Crystal & Space group & Case & Theory & Result & observed \\
\hline
TlY$_2$F$_7$ & Cmmm, no. 65 & - & r²SCAN & nearest neighbours (Y–F) 2.18 Å; nearest neighbours (Tl–F) 3.02 Å & - \\
LaIrBr & P-3m1, no. 164 & - & r2SCAN+rVV10 & wavelength (dip in reflectance) 470 nm; reflectance (dip in reflectance) 33 % & - \\
Ti$_2$FeGa$_2$ & I4$_1$/amd, no. 141 & - & r²SCAN & elastic constant (C11) 238 GPa; elastic constant (C12) 36.1 GPa; elastic constant (C13) 56.8 GPa; elastic constant (C33) 239 GPa; elastic constant (C44) 80.0 GPa; elastic constant (C66) 73.1 GPa & - \\
SrBi2Sb & P4/mmm & - & r2SCAN+rVV10 & colour CIELAB (L*) 90; colour CIELAB (a*) 1; colour CIELAB (b*) 3; colour CIELAB (C*) 3 & - \\
AgScPuS$_4$ & Imma, no. 74 & - & r²SCAN & formation energy -1.61 eV per atom & - \\
CaAg2In & Fm-3m & - & r²SCAN & interband ε2 (3 eV) 3.8; interband ε2 (5 eV) 6.2 & - \\
C$_{22}$H$_{28}$Br$_2$N$_4$O$_2$PdS$_2$ & P-1, no. 2 & - & r2SCAN+rVV10 & formation energy -0.18 eV per atom & - \\
Fe$_2$Sc$_3$B$_2$N$_3$ & I4/mmm, no. 139 & - & r²SCAN & reflectance (450 nm) 42 %; reflectance (550 nm) 43 %; reflectance (633 nm) 38 %; reflectance (650 nm) 37 % & - \\
Sr$_2$CrSbO$_6$ & P2$_1$/c, no. 14 & - & r2SCAN+U & distance to the next valence band of its spin 0.14 eV & - \\
Na$_4$ScSbO$_6$ & C2, no. 5 & - & r²SCAN & volume 11.8 Å³ per atom & - \\
Nb12Al3Sb & Pmmm & - & r²SCAN & field gradient Vzz (Sb) 2.19 ×10²¹ V/m²; field gradient's asymmetry (Sb) 0.07; quadrupole coupling size (Sb) 28.7 MHz; highest NQR line (Sb) 8.61 MHz & - \\
Zr$_3$SnO$_4$F$_6$ & Fm-3m, no. 225 & - & HSE06 & calculated least direct gap 4.07 eV; calculated band gap with spin-orbit coupling 3.28 eV; calculated least direct gap with spin-orbit coupling 4.05 eV & - \\
ordered Mg$_7$In$_{0.5}$Al$_{0.5}$ & P4/mmm, no. 123 & - & r²SCAN & mean Bader basin volume (Mg) 17.1 Å³; mean Bader basin volume (In) 55.4 Å³; mean Bader basin volume (Al) 58.4 Å³ & - \\
Er$_4$Ni$_2$InGe$_4$ & C2/m, no. 12 & - & r²SCAN & volume 19.2 Å³ per atom & volume = 19.34 Å³/atom (293 K, diffraction) \\
LiY$_6$Al$_5$ & Cmmm, no. 65 & - & r²SCAN & volume 23.7 Å³ per atom & - \\
Li$_3$YBi$_2$Se$_6$ & C2/m, no. 12 & - & r²SCAN & electrons per atom (filled shells, Y 4d) 1.7; electrons per atom (filled shells, Bi 6s) 2.0; band centre from the valence band top (filled shells, Bi 6s) -10.08 eV; electrons per atom (filled shells, Bi 6p) 2.2; electrons per atom (filled shells, Se 4p) 4.8; band centre from the valence band top (filled shells, Se 4p) -2.09 eV & - \\
GeOF$_2$ & Pnna, no. 52 & - & r2SCAN+rVV10 shifted to the HSE06 gap & onset of direct absorption at 1 per μm 6.38 eV; calculated onset above band gap 0.19 eV; onset of direct absorption at 10 per μm 7.07 eV; direct absorption at 589 nm 0.00 per μm; efficiency of an ideal solar cell 0.5 μm thick by direct absorption 0.0 % & - \\
Fr$_2$KInCl$_6$ & Fm-3m, no. 225 & - & r2SCAN+rVV10 & electron density of states mass 0.53 m_e; effective density of conduction states at 300 K 9.7e+18 per cm³; distance to the next conduction band 1.84 eV; hole mass 3.3 m_e; hole density of states mass 11 m_e; effective density of valence states at 300 K 9.5e+20 per cm³ & - \\
Ti5Sn2 & C2/m & - & r²SCAN & mean Bader charge (Ti) 0.59 e; mean Bader charge (Sn) -1.47 e & - \\
Ba$_3$Bi$_2$O$_7$ & I4/mmm, no. 139 & - & r²SCAN & unscreened plasma energy of free electrons 2.89 eV; least unscreened plasma energy over polarisations 0.07 eV; lowest plasmon 1.61 eV; interband onset 2.74 eV; width of clear window above plasmon 1.13 eV; sunlight absorbed by an opaque piece 62 % & - \\
Bi$_3$Mg$_2$Sb$_3$O$_{14}$ & R-3m, no. 166 & - & r²SCAN & gap slope with pressure 14.4 meV/GPa; calculated gap slope with log volume -2.37 eV; calculated least direct gap slope with log volume -2.80 eV; hydrostatic bulk modulus 165 GPa & - \\
Ag$_4$Au$_4$Sb & I4/mmm, no. 139 & - & r²SCAN & interband ε2 (0.5 eV) 88; interband ε2 (0.75 eV) 54; interband ε2 (1 eV) 41; interband ε2 (1.25 eV) 34; interband ε2 (1.5 eV) 27; interband ε2 (2 eV) 16 & - \\
green phase BaSm$_2$CuO$_5$ & - & - & r²SCAN & elastic constant (C44) 55.1 GPa; elastic constant (C55) 76.5 GPa; elastic constant (C66) 51.9 GPa & - \\
Ca$_2$PdAu & Fm-3m, no. 225 & 197Au Mössbauer spectrum & r²SCAN & quadrupole splitting (Au) 0.00 mm/s & - \\
Sc$_2$Zn$_{16}$Ga & R3m, no. 160 & - & r²SCAN & unscreened plasma energy of free electrons 4.20 eV; least unscreened plasma energy over polarisations 4.03 eV; lowest plasmon 12.85 eV; sunlight absorbed by an opaque piece 36 %; daylight through a 10 nm film 13 %; width of hyperbolic range 0.00 eV & - \\
TaNi2B2 & I4/mmm & - & r²SCAN & bulk modulus 298 GPa & - \\
VRu$_2$Be & P4/mmm, no. 123 & - & r²SCAN & field gradient Vzz (V) 1.43 ×10²¹ V/m²; field gradient's asymmetry (V) 0.00; quadrupole coupling size (V) 1.80 MHz; highest NQR line (V) 0.386 MHz; field gradient Vzz (Ru) -5.17 ×10²¹ V/m²; field gradient's asymmetry (Ru) 0.00 & - \\
Zr$_3$GaCN & P-3m1, no. 164 & - & r²SCAN & nearest neighbours (Zr–C) 2.25 Å; nearest neighbours (Zr–N) 2.29 Å; nearest neighbours (Zr–Ga) 2.92 Å & - \\
C$_{18}$H$_{20}$Cd$_2$N$_{10}$O$_{12}$ & P-1, no. 2 & - & r2SCAN+rVV10 & elastic constant (C45) -2.7 GPa; elastic constant (C46) -1.7 GPa; elastic constant (C56) -0.3 GPa & - \\
NiPt12Ga3 & P4/mmm & - & r²SCAN & volume 14.8 Å³ per atom & - \\
AgCdTeBr & R3m, no. 160 & - & r2SCAN+SOC & r2SCAN gap with the coupling 0.99 eV & - \\
C$_{30}$H$_{26}$MnN$_4$O$_4$S$_2$ & P-1, no. 2 & - & r2SCAN+rVV10 & site moments (Mn) 4.15 μB & - \\